DFT results

| formula | space group | case | theory | result | measured |
|---|---|---|---|---|---|
| Mg5Ag2Sb4 | I-42m | - | r²SCAN | theoretical least direct gap 1.03 eV | - |
| LuMn3B2 (20-21) | P6/mmm | - | r²SCAN | work function 3.90 eV | - |
| ZnGa4ON4 | P3m1 | - | r²SCAN | lattice thermal conductivity along a at 300 K by the Boltzmann equation in r2SCAN 83.72 W/(m K); lattice thermal conductivity along b at 300 K by the Boltzmann equation in r2SCAN 83.72 W/(m K); lattice thermal conductivity along c at 300 K by the Boltzmann equation in r2SCAN 47.01 W/(m K); free path beyond which half of the heat is carried at 300 K by the Boltzmann equation in r2SCAN 191.2 nm; mean lattice thermal conductivity with one isotope of each element at 300 K by the Boltzmann equation in r2SCAN 80.75 W/(m K); share of the heat-carrying phonons' scattering that is by four-phonon collisions at 300 K by the Boltzmann equation in r2SCAN 5.8 % | - |
| Sc3S4 (1 0 1) | C2/m | - | r²SCAN | work function 3.68 eV | - |
| AgCuZnSiTe4 | I-4 | - | r2SCAN+rVV10 | net magnetic moment 0.00 μB per atom | - |
| silicon sesquitelluride (Si2Te3) | Cm | (0 0 1)-oriented surface | r²SCAN | surface energy 0.02 J/m² | - |
| ruthenium tetraphosphide (RuP4) | C2/c | (1 0 -2)-oriented surface | r²SCAN | ionization potential 5.24 eV | - |
| orthorhombic calcium zirconium trioxide | - | - | r2SCAN, quasi-harmonic to first order | thermal expansion along c at 300 K by r2SCAN 10.5 10⁻⁶/K | linear thermal expansion coefficient 15.1 10⁻⁶/K (along c, 298 to 1675 K, high-temperature X-ray diffraction) |
| Ca2Y | I4/mmm | - | GGA-PBEsol | formation energy 0.11 eV per atom | - |
| MgZnAl2Sb2Te2 | P21 | - | r²SCAN | density 4.41 g/cm³; energy above competing phases 34 meV/atom | - |
| Li3PbBi3Te7 | R3 | - | r²SCAN | theoretical band gap 1.23 eV | - |
| stannic sulfide (SnS2) | P-3m1 | - | HSE | theoretical band gap 2.50 eV | band gap 2.2 eV (298 K, direct) |
| Cu2ZnTiTe4 | P31 | temperature: 900, doping: 19 | r2SCAN with spin-orbit coupling | conductivity mass with 10¹⁹ electrons per cm³ at 900 K 6.70 mₑ; peak power factor with electrons at 900 K for 10 fs along the best axis 11.3 μW/(cm K²); conductivity mass with 10¹⁹ holes per cm³ at 900 K 2.61 mₑ; peak power factor with holes at 900 K for 10 fs 19.8 μW/(cm K²); peak power factor with holes at 900 K for 10 fs along the best axis 24.5 μW/(cm K²) | - |
| LiPdH2 | P4/mmm | - | GGA-PBEsol | shear modulus 50 GPa; Young's modulus 132 GPa | - |
| Pt6SbAsTe2 | R3m | - | r²SCAN | shear modulus 23 GPa; Young's modulus 61 GPa | - |
| Ti4Ag3 | I4/mmm | - | r²SCAN | bulk modulus 116 GPa | - |
| tetragonal zirconium oxide sulfide | P4/nmm | wavelength: 193 | HSE06 with independent particles | absorption coefficient at 193 nm on HSE06's bands 133.38 per μm; electronic permittivity by independent particles on HSE06's bands 8.00 | - |
| trifluoramine (NF3) | I-43d | (1 1 1)-oriented surface | r2SCAN+rVV10 | surface energy 0.07 J/m² | - |
| BaGe2As2 | P42mc | temperature: 300, bands: hse06, carriers: electrons, doping: 19 | perturbation theory (r2SCAN) | electronic permittivity, as AMSET was given it 12.4 | - |
| Cs2MgCd2Te4 | Pnma | - | r2SCAN+rVV10 | bulk modulus 20 GPa | - |
| 2H-copper scandium oxide | - | - | HSE | theoretical least direct gap 3.73 eV | CuScO2 (3-layer polytype, R-3m): optical gap 3.88 eV (powder, UV-vis absorption spectra) |
| Ag3Au3Ge10P12 | R3m | - | HSE | theoretical band gap 0.00 eV | - |
| GaAlO3 | Pna21 | - | r²SCAN | density 5.04 g/cm³; energy above competing phases 21 meV/atom; cohesive energy 5.67 eV/atom | - |
| Re2SeS3 | P-1 | - | HSE | theoretical band gap 1.40 eV | - |
| BaSn3S4 | Pm | - | r2SCAN+rVV10 | volume 26.4 Å³ per atom | - |
| Cs3Ag | P-6m2 | - | r²SCAN | formation energy 0.02 eV per atom | - |
| Pt3TiO8 | P-1 | temperature: 300, grain: 50 | r2SCAN+U | lattice thermal conductivity along c at 300 K by the Boltzmann equation in r2SCAN+U 47.19 W/(m K); share of the lattice thermal conductivity in r2SCAN+U at 300 K that is left in grains of 50 nm 27 % | - |
| barium molybdate(VI) (BaMoO4) | P21/c | temperature: 400 | r2SCAN+U | lattice thermal conductivity in its best direction at 400 K by the Boltzmann equation in r2SCAN+U 0.82 W/(m K); mean lattice thermal conductivity with one isotope of each element at 400 K by the Boltzmann equation in r2SCAN+U 0.72 W/(m K); share of the heat-carrying phonons' scattering that is by four-phonon collisions at 400 K by the Boltzmann equation in r2SCAN+U 25.6 %; free path beyond which half of the heat is carried at 400 K by the Boltzmann equation in r2SCAN+U 1.4 nm; lattice thermal conductivity along a at 400 K by the Boltzmann equation in r2SCAN+U 0.56 W/(m K); lattice thermal conductivity along b at 400 K by the Boltzmann equation in r2SCAN+U 0.82 W/(m K) | - |
| Mg6Hf2N6ClF | Fm-3m | - | r²SCAN | volume 11.2 Å³ per atom | - |
| Ni3ZnN | P63/mmc | - | anisotropic Eliashberg theory in r2SCAN | superconducting temperature by anisotropic Eliashberg theory in r2SCAN, with any correction for spin-orbit coupling 15.2 K | - |
| BaAgO2 | P4/mmm | - | r²SCAN | width of the clear window above the lowest plasmon 0.00 eV; width of the hyperbolic range of photon energy 1.75 eV; chroma C* 33; lightness L* 56; redness a* 19; yellowness b* 26 | - |
| Li5AgTa2Te8 | I-4m2 | - | r²SCAN | bulk modulus 9 GPa | - |